{"compound": "BaCa4Se5", "space_group": "C2/m", "method": "r2SCAN+rVV10", "nearest-neighbour bond length d(Ca–Se) [Å]": 2.92, "nearest-neighbour bond length d(Ba–Se) [Å]": 3.16}
{"compound": "fluorite cadmium(II) fluoride", "space_group": "#225", "method": "DFT-HSE06", "ε∞": 2.51, "RI": 1.59, "birefringence magnitude": 0.000, "optical reflectivity at photon energies below Eg": 0.051, "clamped-ion polarisability [Å³ per formula unit]": 3.13, "experimental value": "electronic permittivity = 2.4 (fluorite, 80 K), refractive index = 1.576 (fluorite, single crystal, at 589 nm)"}
{"compound": "ZnNdCsTe3", "space_group": "#63", "method": "r2SCAN and r2SCAN+rVV10", "ε∞": 6.16, "ε0 − ε∞": 5.97, "RI": 2.48, "birefringence magnitude": 0.431, "optical reflectivity at photon energies below Eg": 0.181, "clamped-ion polarisability [Å³ per formula unit]": 33.6}
{"compound": "ThCr2Si2-type Ru2BaAs2", "method": "DFT-r2SCAN", "energy below which phonons contribute half of the electrical resistivity at 77 K [meV]": 11}
{"compound": "BiGdO4", "space_group": "#15", "method": "r2SCAN and PBEsol", "maximum polar-mode LO frequency ωLO [cm-1]": 627}
{"compound": "MgSb2Se4", "space_group": "#12", "system": "hole carriers", "method": "HSE06 with spin–orbit coupling", "Seebeck coefficient (1e+18 cm⁻³ doping, 300 K) [μV/K]": 478, "Seebeck coefficient (1e+19 cm⁻³ doping, 300 K) [μV/K]": 281, "Seebeck coefficient (1e+20 cm⁻³ doping, 300 K) [μV/K]": 104, "Seebeck coefficient (1e+21 cm⁻³ doping, 300 K) [μV/K]": 45}
{"compound": "Re2Ho5O12", "space_group": "#12", "method": "DFT-r2SCAN", "volume [A^3/atom]": 13, "experimental value": "volume = 13.07 Å³/atom (diffraction)"}
{"compound": "Pt3FeO8", "space_group": "#186", "system": "at 300 K", "method": "DFT-r2SCAN", "cubic anharmonic force as a percentage of the harmonic force at classical thermal displacements": 12, "100 × τ_4ph⁻¹/τ_total⁻¹ for heat-carrying modes": 2, "coherences' conductivity κC as a percentage of total lattice thermal conductivity": 2}